Computed values

With PBEsol, we obtain for BaRh3Cd2 (space group P6/mmm) a volume of 19.9 Å³ per atom.

With SevenNet-l3i5 (machine-learned potential), we obtain for Mg2Cd3ZnO6 (space group P2/m) (-1% uniaxial strain along [010]) a volume of 12.3 Å³ per atom.

With PET-OMAD-S (machine-learned potential), we obtain for ordered InSb0.2As0.8 (space group I4/mmm) (at 0.5 GPa) a volume of 23.5 Å³ per atom.

As measured, C5H6N4O (P21) has a volume of 9.37 Å³/atom (295 K, diffraction). With rVV10, we obtain for C5H6N4O (space group P21) (remark: doubtful: the cell isn't fully relaxed) a volume of 8.9 Å³ per atom.

With GFN1-xTB (tight binding), we obtain for Rh7Ag (space group Fm-3m) (+2.4% biaxial strain in the (001) plane) a volume of 15.1 Å³ per atom.

With rVV10, we obtain for Hf2NbTe6 (space group C2/m) a volume of 30.7 Å³ per atom.

With PBEsol, we obtain for ordered Rb0.5Na0.5CuH2 (space group F-43m) a volume of 13.3 Å³ per atom.

With PBEsol, we obtain for Mg2Pb3S3Se2 (space group Imm2) a volume of 23.7 Å³ per atom.

Measurements on Cs2UO2Br4 (P21/c) find a volume of 33.03 Å³/atom (100 K, diffraction). Calculations on dicesium uranyl tetrabromide (Cs2UO2Br4) (space group C2/m) with r2SCAN yield a volume of 33.6 Å³ per atom.

When C8H24N6NiO4 (P-1) is measured, the volume is 8.43 Å³/atom (296 K, diffraction). With rVV10, we obtain for C8H24N6NiO4 (space group P-1) a volume of 8.0 Å³ per atom.

With PBEsol, we obtain for copper germanium sulphide (Cu2GeS3) (space group Cm) (Cm order) (remark: doubtful: it relaxed to a cell whose proportions differ from the given one's by over 8%) a volume of 18.2 Å³ per atom.

With r2SCAN, we obtain for Zr2ScFe2Cu (space group I4mm) (+3.6% biaxial strain in the (110) plane) a volume of 16.9 Å³ per atom.

With PBEsol, we obtain for W4NiGaS8 (space group F-43m) a volume of 16.9 Å³ per atom.

Calculations on ordered Sn0.25Ge0.75Se0.75Te0.125S0.125 (space group Imm2) with r2SCAN yield a volume of 24.5 Å³ per atom.

As measured, unstrained Mg2V2O7 (P-1) has a volume of 12.13 Å³/atom (diffraction). With HSE06, we obtain for beta-magnesium pyrovanadate (+1.5% biaxial strain in the (001) plane) a volume of 12.3 Å³ per atom.

Calculations on Sc4NiPt2Pd (space group R-3m) with r2SCAN yield a volume of 17.3 Å³ per atom.